Computed values

crystal & symmetry & case & theory & remark & result & expt. \\
\hline
braunite Mn$_7$SiO$_{12}$ & - & - & B3LYP & - & c$_{33}$ 315 GPa; c$_{44}$ 77.8 GPa; c$_{66}$ 53.2 GPa & - \\
chalcopyrite AgFeSe$_2$ & - & - & r2SCAN0 & - & volume per atom 24.5 Å3/atom & - \\
B$_4$C (boron carbide) & #8 & - & PBE & - & electronic contribution to the dielectric constant 7.03 & - \\
Cu2Sb-type dimanganese antimonide & - & - & r2SCAN & - & unit-cell parameter a 4.177 angstrom; unit cell dimension c 6.503 angstrom & a = 4.078, c = 6.557 Å (Cu2Sb type) \\
RhSb$_3$ (rhodium triantimonide) & #204 & - & BLYP & - & bulk modulus B$_0$ 72 GPa & bulk modulus = 95 GPa (skutterudite, powder, 298 K, Birch fit below 10 GPa, B0' fixed at 6, high-pressure XRD) \\
DyFeO3 & Pnma & - & HSE06+D3 & - & electronic contribution to the dielectric constant 4.99 & - \\
perovskite YTiO3 & Pnma & - & HSE06+D3 & - & calculated minimum vertical gap between the valence and conduction bands 2.14 eV & band gap = 1.0 eV (Mott gap, approximate) \\
Co2MnGe & Fm-3m & on the r2SCAN structure & RPA & from ferromagnetic hcp Co and α-Mn & ΔH$_f$ -0.22 eV per atom & formation enthalpy = -127 kJ/mol, or -0.328 eV per atom (give or take 0.031, at 298 K, by direct synthesis calorimetry) \\
EuCdGeSe$_4$ & #40 & - & rev-vdW-DF2 & - & ΔH$_f$ -0.87 eV per atom & - \\
rock salt potassium fluoride & - & - & rVV10 & - & bulk modulus B$_0$ 37 GPa & bulk modulus = 29.3 GPa (NaCl type, mean cation polyhedral modulus, equals crystal's by symmetry) \\
K$_2$Te (potassium telluride) & #225 & cell and ions relaxed in r2SCAN+rVV10 & LAK & - & calculated minimum vertical gap between the valence and conduction bands 2.63 eV & - \\
cubic magnesium germanide & - & - & r2SCAN0 & - & ΔH$_f$ -0.38 eV per atom & formation enthalpy = -103 kJ/mol (least negative of the published measurements) \\
AlB2-type niobium diboride & - & - & rev-vdW-DF2 & - & unit-cell parameter a 3.103 angstrom; unit cell dimension c 3.324 angstrom & a = 3.089, c = 3.303 Å (AlB2 type (C32), ideal composition, X-ray diffraction) \\
orthorhombic nickel monosilicide & #62 & - & PBE & - & bulk modulus B$_0$ 167 GPa & bulk modulus = 165 GPa (powder, 300 K, synchrotron X-ray diffraction in a diamond anvil cell) \\
InSb$_2$Se$_4$Br & #12 & - & r2SCAN & - & volume per atom 28.8 Å3/atom & volume = 27.35 Å³/atom (293 K, diffraction) \\
claudetite (arsenic trioxide) & - & - & r2SCAN+D4 & - & volume per atom 15.5 Å3/atom & volume = 16.34 Å³/atom (298 K, diffraction) \\